DFT results

- monoclinic Ag2CdS2 (P2_1/c, #14): GGA-PBEsol (remark: doubtful) lattice parameter b 7.705 Å, c lattice constant 6.826 Å, angle between the a and c axes of the conventional cell 113.0 deg
- orthorhombic Au2Br3Cs (Cmcm, #63): GGA-PBEsol (remark: doubtful) lattice parameter b 13.06 Å
- monoclinic CdIn4S3 (P2/c, #13): r²SCAN (remark: doubtful: two programs disagree under PBEsol) lattice parameter b 8.581 Å
- orthorhombic AlBMn (Cmmm, #65): r²SCAN (remark: doubtful) lattice parameter b 16.67 Å
- monoclinic AgC8CuN6 (Cm, #8): r²SCAN+D3(BJ) lattice parameter b 7.871 Å, c lattice constant 5.974 Å, mass density 2.580 g/cc, average nearest-neighbour interatomic distance 1.299 Å, angle between the a and c axes of the conventional cell 118.7 deg
- monoclinic tungsten trioxide (P2_1/c, #14): r²SCAN (remark: doubtful) lattice parameter b 5.209 Å, average nearest-neighbour interatomic distance 1.802 Å, minimum distance from W to any other atom 1.769 Å
- monoclinic AuLaTe2 (Pc, #7): r²SCAN (remark: doubtful: two programs disagree under PBEsol) lattice parameter b 9.783 Å
- triclinic C17H22B10 (P-1, #2), under 1.5 GPa: rVV10 lattice parameter b 11.47 Å, mass density 1.368 g/cc, average nearest-neighbour interatomic distance 1.169 Å, shortest center-to-vertex distance in the H coordination polyhedron 1.084 Å, longest H bond length in the first coordination shell 1.189 Å; vs experiment: C17H22B10 (P-1): a = 6.971, b = 11.76, c = 12.98 Å (single crystal, 293 K, single-crystal X-ray diffraction, on the paper's own axes)
- orthorhombic AuCuPtSc (Pmmm, #47): r²SCAN lattice parameter b 3.949 Å, mass density 13.02 g/cc, average nearest-neighbour interatomic distance 2.774 Å, shortest center-to-vertex distance in the Cu coordination polyhedron 2.774 Å, longest Cu bond length in the first coordination shell 2.864 Å
- triclinic C24H56BiI9N4 (P-1, #2), +1.5% [010] uniaxial strain: HSE lattice parameter b 10.84 Å, mass density 2.218 g/cc, average nearest-neighbour interatomic distance 1.271 Å, shortest center-to-vertex distance in the C coordination polyhedron 1.089 Å, longest C bond length in the first coordination shell 1.097 Å, mean lateral strain ε_lat -0.589 %; vs experiment: C24H56BiI9N4 (P-1): a = 8.535, b = 10.204, c = 14.076 Å (290 K, X-ray diffraction, on the paper's own axes)
- orthorhombic MgPd2Zr (Cmmm, #65): r²SCAN (remark: doubtful) lattice parameter b 13.57 Å, c lattice constant 3.051 Å
- monoclinic FeO6RuSr2 (C2/m, #12): HSE lattice parameter b 5.532 Å, c lattice constant 5.562 Å, mass density 5.916 g/cc, average nearest-neighbour interatomic distance 2.067 Å, angle between the a and c axes of the conventional cell 125.4 deg, shortest center-to-vertex distance in the O coordination polyhedron 1.936 Å
- orthorhombic carbon dioxide (Pnma, #62): HSE06+D3 lattice parameter b 5.291 Å, c lattice constant 3.781 Å, mass density 1.591 g/cc, average nearest-neighbour interatomic distance 1.162 Å, shortest center-to-vertex distance in the O coordination polyhedron 1.162 Å, longest O bond length in the first coordination shell 1.163 Å; vs experiment: CO2 (solid, Pa-3): density 1530 kg/m³ (194 K)
- C2H6O6 (P21/c), at 6 GPa: HSE06+D3 lattice parameter b 3.097 Å, c lattice constant 11.12 Å, mass density 2.151 g/cc, average nearest-neighbour interatomic distance 1.115 Å, shortest center-to-vertex distance in the O coordination polyhedron 1.002 Å, longest O bond length in the first coordination shell 1.373 Å; vs experiment: C2H6O6 (P21/c): b = 3.607 Å (298 K, powder X-ray diffraction, on the paper's own axes)
- orthorhombic chlorotrifluoromethane (Cmc2_1, #36), under 3 GPa: r²SCAN+D3(BJ) lattice parameter b 9.073 Å, c lattice constant 4.370 Å, mass density 2.647 g/cc, average nearest-neighbour interatomic distance 1.411 Å
- orthorhombic trinickel aluminide (Cmmm, #65): GGA-PBEsol (remark: doubtful) lattice parameter b 6.375 Å